{"compound": "TiTa2W8(100) slab", "space_group": "C2/m, No. 12", "system": "t_film = 15.6 Å", "method": "HSE06", "calculated band gap [eV]": 0.0}
{"compound": "SrMg2F6(11-20) slab", "space_group": "P-31m, No. 162", "system": "t_film = 5.2 Å", "method": "HSE06", "calculated band gap [eV]": 8.3}
{"compound": "Pd6Cu2Ge", "space_group": "P-62m", "system": "(10-10) surface, 18.8 Å film", "method": "HSE06", "calculated band gap [eV]": 0.0}
{"compound": "Rb2Ga2As2O", "space_group": "C2/m, No. 12", "method": "DD-RSH-CAM", "calculated band gap [eV]": 2.0}
{"compound": "Pt4Ni3Sn(100) slab", "space_group": "I4/mmm, No. 139", "system": "t_film = 5.8 Å", "method": "HSE06", "calculated band gap [eV]": 0.0}
{"compound": "Co5Te6(10-11) slab", "space_group": "R-3, No. 148", "system": "t_film = 5.4 Å", "method": "r2SCAN", "calculated band gap [eV]": 0.0}
{"compound": "cubic double perovskite Ba2YMoO6(110) slab", "system": "t_film = 11.8 Å", "method": "BEEF-vdW", "calculated band gap [eV]": 0.0}
{"compound": "NiSi2", "system": "(311) film, about 15 Å thick, with Al for the outermost Si", "method": "HSE06", "calculated band gap [eV]": 0.0}
{"compound": "K2NaZnF6", "system": "(110) surface slab, about 9 Å thick, with bromine in place of the outermost fluorine", "method": "HSE06", "calculated band gap [eV]": 0.0}
{"compound": "HgZnO2(10-10) slab", "space_group": "R-3m, No. 166", "system": "t_film = 5.5 Å", "method": "HSE06", "calculated band gap [eV]": 1.1}
{"compound": "YCr2O6", "space_group": "P-31m, No. 162", "method": "r2SCAN", "calculated band gap [eV]": 0.0}
{"compound": "orthorhombic calcium zirconate(001) slab", "system": "t_film = 11.1 Å", "method": "PBEsol", "calculated band gap [eV]": 3.9}
{"compound": "In3SbTe2", "space_group": "P-3m1", "system": "(10-10) surface, 11.2 Å film", "method": "HISS", "calculated band gap [eV]": 0.0}
{"compound": "TaNbMoMn(110) slab", "space_group": "F-43m, No. 216", "system": "t_film = 8.8 Å", "method": "r2SCAN", "calculated band gap [eV]": 0.0}
{"compound": "Nb4V2C3(10-10) slab", "space_group": "P31m, No. 157", "system": "t_film = 13.7 Å", "method": "PBEsol", "calculated band gap [eV]": 0.0}
{"compound": "Ta8Co", "space_group": "I4/mmm, No. 139", "method": "HSE06", "calculated band gap [eV]": 0.0}
{"compound": "Ti2Ge(101) slab", "space_group": "P4/nmm, No. 129", "system": "t_film = 9.7 Å", "method": "HSEsol", "calculated band gap [eV]": 0.0}
{"compound": "Ba2CaLaTe4", "space_group": "P2/m, No. 10", "method": "PBEsol", "calculated band gap [eV]": 0.0}
{"compound": "Sr4O3F2(110) slab", "space_group": "C2/m, No. 12", "system": "t_film = 10.2 Å", "method": "HSE12", "calculated band gap [eV]": 3.3}
{"compound": "FrSeO2F(010) slab", "space_group": "P2_1/m, No. 11", "system": "t_film = 9.9 Å", "method": "HSE06", "calculated band gap [eV]": 5.0}
{"compound": "silver aluminium sulfide(11-20) slab", "space_group": "R-3m, No. 166", "system": "t_film = 12.3 Å", "method": "HSE06", "calculated band gap [eV]": 2.7, "lab value": "bulk AgAlS2 (chalcopyrite, I-42d): band gap 3.13 eV"}
{"compound": "Zn2TaN3(100) slab", "space_group": "Cmc2_1, No. 36", "system": "t_film = 9.7 Å", "method": "HSE06", "calculated band gap [eV]": 3.5, "lab value": "Zn2TaN3 (alloy, P63mc): band gap 2.4 eV (film, UV-Vis absorption)"}
{"compound": "Cu6Zn(10-11) slab", "space_group": "R-3, No. 148", "system": "t_film = 4.2 Å", "method": "LDA", "calculated band gap [eV]": 0.0}
{"compound": "Sc5SiSe4", "system": "(100) film, about 9 Å thick ({310} on the underlying cubic axes), with S for the outermost Se", "method": "HSE06", "calculated band gap [eV]": 0.0}